Computed values

LiAt·H2O in Pmma, No. 51 / r2SCAN+rVV10 / calculated least direct gap: 3.35 eV / calculated band gap with spin-orbit coupling: 2.55 eV / calculated least direct gap with spin-orbit coupling: 2.62 eV
niobium trisulphide-I / HSE06 hybrid DFT / calculated least direct gap: 1.40 eV / calculated band gap with spin-orbit coupling: 1.09 eV; vs observed: band gap 1.0 eV (photoconduction edge); NbS3 (type II, P21/m): band gap 0.38 eV (Peierls gap 2Δ of the charge-density-wave state)
MgTeCl6 in C2/m / r2SCAN+rVV10 / calculated least direct gap: 3.16 eV / calculated band gap with spin-orbit coupling: 2.59 eV
Pb2OSe in Pnma, No. 62 / r2SCAN meta-GGA / calculated least direct gap: 1.59 eV / calculated band gap with spin-orbit coupling: 1.28 eV
ScBi2K3Se6 in C2/m, No. 12 / HSE06 hybrid DFT / calculated least direct gap: 2.38 eV / calculated band gap with spin-orbit coupling: 1.72 eV / calculated least direct gap with spin-orbit coupling: 1.82 eV
Be2TlRbF8 in C2/m, No. 12 / HSE06 hybrid DFT / calculated least direct gap: 5.34 eV / calculated band gap with spin-orbit coupling: 5.29 eV / calculated least direct gap with spin-orbit coupling: 5.35 eV
PtLiRbCl6 in P312, No. 149 / r2SCAN+rVV10 / calculated least direct gap: 2.42 eV / calculated band gap with spin-orbit coupling: 2.27 eV
C12H24N2O2 in P21/c / HSE06 hybrid DFT / calculated least direct gap: 6.38 eV / calculated band gap with spin-orbit coupling: 6.29 eV